Q: What does r2SCAN+rVV10 give for the bismuth iridium oxide Bi₅Ir₂O₁₂ in C2/m?
A: The maximum magnetic moment on an individual atom is 0.23 μB, the μ_0M is 0.00 T, the magnitude of the spin polarisation of the Fermi-level density of states is 0.00 % and the magnetic energy difference ΔE = E_other − E_FM (lowest-energy other order) is -5 meV per magnetic atom.

Task: estimate the r²SCAN result for CoNi47Ge16 in I4/mmm.
Answer: maximum magnetic moment on an individual atom 1.39 μB, μ_0M 0.00 T, magnitude of the spin polarisation of the Fermi-level density of states 0.00 % and magnetic energy difference ΔE = E_other − E_FM (lowest-energy other order) -6 meV per magnetic atom

Task: estimate the r²SCAN result for NiCu₃ intermetallic in Cmmm (remark: the magnetic order is undecided).
Answer: maximum magnetic moment on an individual atom 0.40 μB, μ_0M 0.09 T, magnitude of the spin polarisation of the Fermi-level density of states 21 % and magnetic energy difference ΔE = E_other − E_FM (lowest-energy other order) 0.0 meV per magnetic atom

Q: What does r²SCAN give for Fe₈Al₃ intermetallic in R-3m?
A: The maximum magnetic moment on an individual atom is 2.65 μB, the μ_0M is 1.70 T, the magnitude of the spin polarisation of the Fermi-level density of states is 52 % and the magnetic energy difference ΔE = E_other − E_FM (lowest-energy other order) is 39 meV per magnetic atom.

Q: What does r2SCAN+U+rVV10 give for Cl2 Cu3 H6 Mg1 O6 in P-3m1 (remark: the magnetic order is undecided)?
A: The maximum magnetic moment on an individual atom is 0.72 μB, the μ_0M is 0.18 T and the magnetic energy difference ΔE = E_other − E_FM (lowest-energy other order) is 0.0 meV per magnetic atom.

Task: estimate the r²SCAN result for the titanium bismuth telluride Ti₃BiTe in P2₁/m.
Answer: maximum magnetic moment on an individual atom 1.02 μB, μ_0M 0.00 T, magnitude of the spin polarisation of the Fermi-level density of states 0.00 % and magnetic energy difference ΔE = E_other − E_FM (lowest-energy other order) -19 meV per magnetic atom

Task: estimate the r²SCAN result for Ba16 O48 Rh1 Ti12 Zr3 in R3m (remark: the magnetic order is undecided).
Answer: maximum magnetic moment on an individual atom 0.50 μB, μ_0M 0.01 T and magnetic energy difference ΔE = E_other − E_FM (lowest-energy other order) 0.0 meV per magnetic atom

Q: What does r²SCAN give for the silver iron tin selenide Ag₂FeSnSe₄ in I-4?
A: The maximum magnetic moment on an individual atom is 3.32 μB, the μ_0M is 0.00 T and the magnetic energy difference ΔE = E_other − E_FM (lowest-energy other order) is -16 meV per magnetic atom.

Task: estimate the r²SCAN result for the strontium nickel oxide SrNi₄O₈ in R-3m.
Answer: maximum magnetic moment on an individual atom 1.66 μB, μ_0M 0.00 T and magnetic energy difference ΔE = E_other − E_FM (lowest-energy other order) -5 meV per magnetic atom

Q: What does r²SCAN give for Mn₉Co₈CdAl₁₈ intermetallic in C2/m?
A: The maximum magnetic moment on an individual atom is 3.10 μB, the μ_0M is 0.56 T, the magnitude of the spin polarisation of the Fermi-level density of states is 17 % and the magnetic energy difference ΔE = E_other − E_FM (lowest-energy other order) is 29 meV per magnetic atom.

Q: What does r2SCAN+U give for Y2VSbO7 in Imma (remark: the magnetic order is undecided)?
A: The maximum magnetic moment on an individual atom is 1.56 μB, the μ_0M is 0.17 T and the magnetic energy difference ΔE = E_other − E_FM (lowest-energy other order) is 0.0 meV per magnetic atom.

Task: estimate the r2SCAN+rVV10 result for the niobium chromium nitride Nb₃Cr₃N in Fd-3m.
Answer: maximum magnetic moment on an individual atom 0.98 μB, μ_0M 0.08 T and magnitude of the spin polarisation of the Fermi-level density of states 42 %

Q: What does r²SCAN give for BiNi2O4 in Fd-3m (remark: the magnetic order is undecided)?
A: The maximum magnetic moment on an individual atom is 1.50 μB, the μ_0M is 0.43 T, the magnitude of the spin polarisation of the Fermi-level density of states is 21 % and the magnetic energy difference ΔE = E_other − E_FM (lowest-energy other order) is 1 meV per magnetic atom.

Q: What does r²SCAN give for the lead manganese zirconium oxide Pb₁₆MnZr₁₅O₄₈ in P1 (remark: the magnetic order is undecided)?
A: The maximum magnetic moment on an individual atom is 2.49 μB, the μ_0M is 0.03 T and the magnetic energy difference ΔE = E_other − E_FM (lowest-energy other order) is 0.0 meV per magnetic atom.

Task: estimate the r2SCAN+rVV10 result for the magnesium zinc titanium telluride Mg₂₄Zn₇TiTe₃₂ in P-43m (remark: the magnetic order is undecided).
Answer: maximum magnetic moment on an individual atom 1.59 μB, μ_0M 0.01 T and magnetic energy difference ΔE = E_other − E_FM (lowest-energy other order) 0.0 meV per magnetic atom

Q: What does r²SCAN give for the neodymium vanadium germanide NdVGe₃ in P6₃/mmc (remark: 4f moments left out)?
A: The maximum magnetic moment on an individual atom is 1.53 μB, the μ_0M is 0.00 T, the magnitude of the spin polarisation of the Fermi-level density of states is 0.00 % and the magnetic energy difference ΔE = E_other − E_FM (lowest-energy other order) is -136 meV per magnetic atom.

Task: estimate the r2SCAN+U result for the zinc nickel manganese oxide ZnNiMnO₄ in Imma.
Answer: maximum magnetic moment on an individual atom 2.64 μB, μ_0M 0.16 T and magnetic energy difference ΔE = E_other − E_FM (lowest-energy other order) -34.1 meV per magnetic atom
Measurements on ZnNiMnO4 (spinel, Fd-3m) find a saturation moment per atom of 0.124 μB.

Q: What does r²SCAN give for gadolinium pyrosilicate in P-1 (remark: the magnetic order is undecided)?
A: The maximum magnetic moment on an individual atom is 6.88 μB, the μ_0M is 0.00 T and the magnetic energy difference ΔE = E_other − E_FM (lowest-energy other order) is -1 meV per magnetic atom.

Task: estimate the r²SCAN result for the vanadium gallium tin carbide V₄GaSnC₂ in P-6m2 (remark: the magnetic order is undecided).
Answer: maximum magnetic moment on an individual atom 0.27 μB, μ_0M 0.00 T, magnitude of the spin polarisation of the Fermi-level density of states 0.00 % and magnetic energy difference ΔE = E_other − E_FM (lowest-energy other order) -1 meV per magnetic atom

Task: estimate the r2SCAN+rVV10 result for the cerium telluride Ce₂Te₅ in Cmcm (remark: the magnetic order is undecided).
Answer: maximum magnetic moment on an individual atom 1.00 μB, μ_0M 0.10 T, magnitude of the spin polarisation of the Fermi-level density of states 48 % and magnetic energy difference ΔE = E_other − E_FM (lowest-energy other order) 2 meV per magnetic atom
As measured, Ce2Te5 (Cmcm) has an ordered moment of 0.85 μB (for Ce, at 1.7 K, by neutron diffraction, on a powder, on one Ce site, the other having almost none).

Task: estimate the r2SCAN+U result for Mn3 O12 P3 Sr1 in Imma.
Answer: maximum magnetic moment on an individual atom 4.23 μB, μ_0M 0.00 T and magnetic energy difference ΔE = E_other − E_FM (lowest-energy other order) -1 meV per magnetic atom

Q: What does r²SCAN give for the copper nickel oxide Cu₂NiO₄ in C2/c?
A: The maximum magnetic moment on an individual atom is 1.53 μB, the μ_0M is 0.00 T and the magnetic energy difference ΔE = E_other − E_FM (lowest-energy other order) is -25 meV per magnetic atom.

Task: estimate the HSE result for Cr2SnTeO8 in Cmmm.
Answer: maximum magnetic moment on an individual atom 2.43 μB, μ_0M 0.00 T and magnetic energy difference ΔE = E_other − E_FM (lowest-energy other order) -6 meV per magnetic atom

Q: What does HSE give for the barium gadolinium oxide BaGd₂O₄ in Pnma?
A: The maximum magnetic moment on an individual atom is 6.87 μB, the μ_0M is 0.00 T and the magnetic energy difference ΔE = E_other − E_FM (lowest-energy other order) is -2 meV per magnetic atom.